DFT results

Formula & Space group & System & Functional & Remark & Volume [Å³/atom] & expt. \\
\hline
gallium niobium carbide GaNbC$_2$ & P3m1, No. 156 & - & GGA-PBE & - & 13.8 & - \\
α-Ti & P6$_3$/mmc, No. 194 & - & EAM (force field) & - & 17.9 & volume 17.64 Å³/atom (diffraction) \\
HfO$_8$SiZr$_2$ & P2/m, No. 10 & - & SevenNet-l3i5 (machine-learned potential) & - & 11.8 & - \\
Ru-Pt compound Ru$_9$Pt & P-6m2, No. 187 & at a pressure of 4.5 GPa & GGA-PBEsol & - & 13.3 & - \\
Ir-Rh-Al compound IrRh$_2$Al$_3$ & C2/m, No. 12 & -1.2% (001) biaxial strain & PET-OMat-S (machine-learned potential) & - & 13.4 & - \\
strontium calcium molybdenum oxide Sr$_2$CaMoO$_6$ & I4/m, No. 87 & - & PET-OMAD-S (machine-learned potential) & - & 13.5 & Sr2CaMoO6 (P21/c): volume 13.79 Å³/atom (diffraction) \\
BaSrAu10 & P6/mmm & -0.8% uniaxial strain along [0001] & GGA-PBEsol & - & 21.0 & - \\
Pd-Ru compound PdRu & P4/mmm, No. 123 & - & r²SCAN & - & 14.2 & - \\
C15 Ni$_2$Zr & - & - & MACE-MPA-0 (machine-learned potential) & - & 14.0 & volume 13.84 Å³/atom (diffraction) \\
strontium ruthenium selenide SrRuSe$_3$ & Imma, No. 74 & - & MACE-MPA-0 (machine-learned potential) & - & 23.0 & - \\
B20 CoSi & P213 & -0.5% biaxial strain in the (001) plane & GFN1-xTB (tight binding) & - & 11.4 & - \\
platinum silicide Pt$_2$Si & P6$_3$/mmc, No. 194 & at a pressure of 12 GPa & PET-OMat-S (machine-learned potential) & - & 14.3 & Pt2Si (I4/mmm) at ambient pressure: volume 15.49 Å³/atom (diffraction) \\
Na2TaNbO6 & R3 & - & MACE-MPA-0 (machine-learned potential) & - & 12.4 & - \\
ordered Cd$_{0.75}$Hg$_{0.25}$Te & P3m1, No. 156 & +1% (0001) biaxial strain & GGA-PBEsol & - & 34.8 & - \\
MoS$_2$Te$_2$Ti & P-6m2, No. 187 & +0.5% (0001) biaxial strain & rev-vdW-DF2 & - & 21.6 & - \\
tantalum tungsten silicide Ta$_3$WSi$_8$ & C2, No. 5 & - & GGA-PBEsol & - & 14.4 & - \\
Ca3In & Fm-3m & +2% biaxial strain in the (001) plane & MACE-MPA-0 (machine-learned potential) & - & 32.4 & - \\
AlAs$_2$In$_2$N & P3m1, No. 156 & at a pressure of 4.5 GPa & optB88-vdW & - & 21.6 & - \\
iron nickel silicide FeNiSi$_2$ & P2$_1$, No. 4 & uniaxial [100] strain of +3% & SevenNet-0 (machine-learned potential) & - & 11.3 & - \\
ordered Si$_{0.5}$Sn$_{0.5}$ & P-6m2, No. 187 & - & r²SCAN & - & 27.1 & - \\
ordered ZnGa$_{0.5}$In$_{1.5}$O$_4$ & Cm, No. 8 & - & GGA-PBE & - & 12.8 & - \\
ordered ScIn$_{0.5}$Al$_{0.5}$O$_3$ & R3, No. 146 & -2% (0001) biaxial strain & GGA-PBE & - & 11.1 & - \\
AlAsIn$_2$P$_2$ & Imm2, No. 44 & - & GGA-PBEsol & - & 24.4 & - \\
CsNaF2 & P4/mmm & - & PET-MAD-S 1.6 (machine-learned potential) & - & 22.1 & - \\
europium tin nitride EuSnN$_2$ & P3m1, No. 156 & - & MACE-MPA-0 (machine-learned potential) & - & 17.9 & - \\
CuLaOSe & P4/nmm, No. 129 & -1.5% (110) biaxial strain & GGA-PBEsol & - & 17.1 & unstrained CuLaOSe (P4/nmm): volume 18.19 Å³/atom (diffraction) \\
Fe-Co-Pt-Ni compound FeCoPtNi & Pmmm, No. 47 & -1.6% (010) biaxial strain & EAM (force field) & - & 11.6 & - \\
In2AsAlN4 & Pm & - & TPSS & doubtful: this method may have relaxed the cell to another structure than the given one & 14.1 & - \\
wurtzite SZn & P6$_3$mc, No. 186 & - & revPBE+D3 & - & 19.7 & volume 19.81 Å³/atom (diffraction) \\
CoNiSi4 & R-3m & +1% uniaxial strain along [1-100] & GGA-PBEsol & - & 12.7 & - \\
w-BN & - & uniaxial [1-100] strain of -1.2% & GFN1-xTB (tight binding) & - & 5.9 & unstrained BN (F-43m): volume 5.91 Å³/atom (diffraction) \\
VWGe2Si2 & P4/mmm & +1% biaxial strain in the (001) plane & r²SCAN & - & 14.1 & - \\